Calculations on AgCuO$_2$ (space group #12) with HSE06 yield a heat of formation of -0.27 eV atom⁻¹. Calculations on Cs$_2$NaRhI$_6$ (space group #225) with r²SCAN+rVV10 yield a heat of formation of -1.11 eV atom⁻¹. Calculations on KSc$_2$InTe$_4$ (space group #10) with r²SCAN+rVV10 yield a volume per atom of 31.2 Å³ per atom. Calculations on TiRhAs (space group #62) with r²SCAN yield a mass per unit volume of 8.36 g/cm^3, an energy relative to the most stable decomposition products of 53 meV atom⁻¹, a cohesion energy of 5.29 eV atom⁻¹ and a N(E$_F$) of 0.14 per eV per atom. With r²SCAN, we obtain for LaOsGe$_3$ (space group #107) a heat of formation of -0.56 eV atom⁻¹. With r²SCAN, we obtain for Ac$_2$CuTcO$_6$ (space group #2) a heat of formation of -2.56 eV atom⁻¹. Calculations on CsMn$_4$AsSe$_3$ (space group #38) with r²SCAN+rVV10 yield a mass per unit volume of 4.23 g/cm^3, an energy relative to the most stable decomposition products of 35 meV atom⁻¹ and a cohesion energy of 3.77 eV atom⁻¹. Calculations on SrP2O6 (space group Fdd2) with r²SCAN yield a r2SCAN-calculated ε$_{inf}$ of 2.40. Calculations on nickel orthotellurate (space group #146) with r²SCAN+rVV10 yield a maximum magnetic moment on an individual atom of 1.64 μ_B, a μ$_{0M}$ of 0.23 T and an energy advantage of parallel spin alignment over the best alternative arrangement of -17 meV per magnetic atom. As measured, it has an ordered moment of 1.93 μB (for Ni, 1.5 K, neutron powder diffraction). Calculations on K$_2$LiAlH$_6$ (space group #164) with r²SCAN yield a net magnetic moment μ of 0.00 μ_B/atom. Calculations on iron(II) molybdate (space group #13) with r²SCAN+U yield a heat of formation of -1.79 eV atom⁻¹. Experimentally, FeMoO4 (phase not stated) has a formation enthalpy of -257 kcal/mol (298 K). Calculations on NiAs-type MnSe (space group P63/mmc) with G0W0 from HSE06 yield a smallest same-spin direct gap from G0W0 on top of HSE06 of 3.18 eV, an exchange splitting of the conduction band minimum from G0W0 on top of HSE06 of 0.00 eV, a QP energy gap E$_g$ from HSE06-based G0W0 of 2.69 eV and an exchange splitting of the valence band maximum from G0W0 on top of HSE06 of 0.00 eV. As measured, MnSe (NaCl type, Fm-3m) has a band gap of 2.5 eV. Calculations on LiMnP (space group #70) with r²SCAN+rVV10 yield a heat of formation of -0.74 eV atom⁻¹. With HSEsol, we obtain for copper aluminum ditelluride (space group #26) a theoretical minimum direct energy gap of 1.72 eV, a mass per unit volume of 5.35 g/cm^3 and an energy relative to the most stable decomposition products of 11 meV atom⁻¹. As measured, CuAlTe2 (I-42d) has a band gap of 2.06 eV. As measured, CuAlTe2 (chalcopyrite, I-42d) has a density of 5.5 g/cm³. With HSE06, we obtain for potassium tetraiodozincate (space group #63) a theoretical minimum direct energy gap of 4.09 eV. Calculations on Cs$_2$Zr(PO$_4$)$_2$ (space group #164) with r²SCAN yield a volume per atom of 18.8 Å³ per atom. Calculations on VMoBr6 (space group P42/m) with r²SCAN (remark: the magnetic order is undecided) yield a net magnetic moment μ of 0.12 μ_B/atom. With r²SCAN, we obtain for NiAs-type IrSn (space group #194) a net magnetic moment μ of 0.00 μ_B/atom. With HSE06, we obtain for MgAl$_2$SnAs$_4$ (space group #82) a theoretical minimum direct energy gap of 1.51 eV. Calculations on VFe$_4$Zn$_3$C (space group #123) with PBE yield a net magnetic moment μ of 0.00 μ_B/atom. Calculations on Ba2Cd(CN)6 (space group C2) with r²SCAN yield a heat of formation of -0.18 eV atom⁻¹. With PBEsol, we obtain for Ti2Rh2SnSb (space group I-42d) a mass per unit volume of 7.99 g/cm^3 and a N(E$_F$) of 1.21 per eV per atom. With r²SCAN, we obtain for La$_2$Au (space group #62) a heat of formation of -0.63 eV atom⁻¹. With PBE, we obtain for Mo$_9$P (space group #38) a net magnetic moment μ of 0.00 μ_B/atom.